Computed values

PBEsol+SOC predicts that Ni₃Pd₃Fe₂ in Pmmm ((001) in-plane biaxial strain of -3%) has a magnetic moment of 1.13 μB/atom.

DFT (PBEsol) predicts that RuMnGdGe₂ in I4̄m2 ((001) in-plane biaxial strain of +1%) has a magnetic moment of 0.87 μB/atom.

rVV10 gives LaCoGe in P4/nmm (-2.25% biaxial strain in the (001) plane, other dimensions held) a magnetic moment of 0.12 μB/atom.

DFT (PBEsol) predicts that RuTiSrBaO₆ in F4̄3m (+1.5% [111] uniaxial strain) has a magnetic moment of 0.20 μB/atom.

DFT-LDA gives C₁₄H₂₄N₂NiO₁₅P₄ in C2/c ((001) in-plane biaxial strain of +2%) a magnetic moment of 0.03 μB/atom.

r2SCAN meta-GGA predicts that Ir₃Co₃Cr₂ in Fmmm (remark: doubtful) has a magnetic moment of 0.04 μB/atom.

HSE06 hybrid DFT predicts that Cu₂Gd in Imma ((001) in-plane biaxial strain of -1.5%) has a magnetic moment of 2.48 μB/atom.

Measurements on Pt3V (Pm-3m) find a saturation moment per atom of 0.025 μB (4.2 K, high-field magnetization to 150 kOe). DFT-LDA gives Pt₃V in Pm3̄m a magnetic moment of 0.32 μB/atom.

r2SCAN meta-GGA predicts that CuRh₅Mn₂ in I4/mmm (at 12 GPa) (remark: not the ground state) has a magnetic moment of 0.01 μB/atom.

DFT (PBEsol) predicts that WFeCo4Al2 in R-3m has a magnetic moment of 0.93 μB/atom.

DFT (PBEsol) predicts that Mn2Fe2Pd3 in Imm2 (+6.75% shear strain between [100] and [010]) (remark: doubtful) has a magnetic moment of 0.14 μB/atom.

DFT-LDA predicts that KTlMnSnI6 in R3 (on the lattice of TlAgMnSnI6) has a magnetic moment of 0.50 μB/atom.